Calculated properties

lithium lead bromide (LiPb2Br6) in Pnnm by r²SCAN+rVV10 => unscreened Drude plasma frequency ħω_p 1.36 eV, smallest principal value of unscreened ħω_p 1.07 eV, first (lowest) plasmon energy 0.74 eV, energy width of the transparent range above the plasmon 0.00 eV, solar absorptivity of the opaque material 85 %, luminous transmittance of a 10 nm thick film 84 %
Sr2Pt3CuAl4 intermetallic in P-4m2 by r2SCAN => Fermi-level DOS projected onto Sr 4d orbitals (per eV per Sr atom) 0.49, Fermi-level DOS projected onto Pt 5d orbitals (per eV per Pt atom) 0.25, Fermi-level DOS projected onto Cu 3d orbitals (per eV per Cu atom) 0.10, Fermi-level DOS projected onto Al 3p orbitals (per eV per Al atom) 0.54
YPd2Pt3 in P6/mmm by r2SCAN => rigidity modulus 72.1 GPa, Young's modulus E 191 GPa, Poisson ratio 0.33, D_calc 13.7 g/cc, modulus of hydrostatic compression 186 GPa, universal anisotropy index (5G_V/GR + KV/KR − 6) 0.15
As2Ge2NbTa in P4mm by r2SCAN => formation energy from the elements -0.45 eV per atom
BaMg13 intermetallic in Fm-3c by r2SCAN => reflectivity (450 nm) 82 %, reflectivity (550 nm) 81 %, reflectivity (633 nm) 82 %, reflectivity (650 nm) 82 %
Cs2HO3 in Fmmm by r2SCAN => nearest-neighbour O–H distance 0.96 angstrom, nearest-neighbour O–O distance 1.34 angstrom, nearest-neighbour Cs–O distance 3.05 angstrom
Zr3NiRhPdAl3 in P-6 by r2SCAN => σ_abs/V for a small spherical nanoparticle in water at λ = 400–700 nm 13 μm²/μm³, σ_abs/V for a small spherical nanoparticle in water at λ = 700–1350 nm 3.8 μm²/μm³
zirconium copper germanide (Zr4CuGe) in I422 by r2SCAN => σ_abs/V for a small spherical nanoparticle in water at λ = 400–700 nm 18 μm²/μm³, σ_abs/V for a small spherical nanoparticle in water at λ = 700–1350 nm 5.4 μm²/μm³
palladium gold phosphide (Pd5AuP2) in Immm by r2SCAN => formation energy from the elements -0.41 eV per atom
rubidium bismuth plutonium oxide (Rb2BiPuO6) in Fm-3m by r²SCAN+U => nearest-neighbour Pu–O distance 2.02 angstrom, nearest-neighbour Bi–O distance 2.32 angstrom, nearest-neighbour Rb–O distance 3.07 angstrom
NpPu3S4 in Pm-3m by r2SCAN => magnetization M 2.65 Bohr magnetons per atom
BaIS in C2/m by r²SCAN+rVV10 shifted to the HSE06 gap => long-wavelength index of refraction 2.05, ε∞ 4.19, n at 589 nm 2.11, optical anisotropy Δn in the long-wavelength limit 0.187, birefringence at a wavelength of 589 nm 0.204, optical absorption edge at 1 μm⁻¹ (direct transitions only) 3.26 eV
C12H12BrP in C2/m by HSE06 => calculated E_gap 3.98 eV
GdRu4B4 in I41/acd by r2SCAN => Fermi-level DOS projected onto Gd 5d orbitals (per eV per Gd atom) 0.51, Fermi-level DOS projected onto Gd 4f orbitals (per eV per Gd atom) 0.056, Fermi-level DOS projected onto Ru 4d orbitals (per eV per Ru atom) 1.22, Fermi-level DOS projected onto B 2p orbitals (per eV per B atom) 0.21
cerium hafnium oxide (Ce5Hf2O12) in C2/m by r²SCAN+U => formation energy from the elements -3.86 eV per atom
wurtzite LiBr in P63mc by HSE06 => calculated E_gap 6.15 eV; vs lab value: LiBr (Fm-3m): band gap 7.6 eV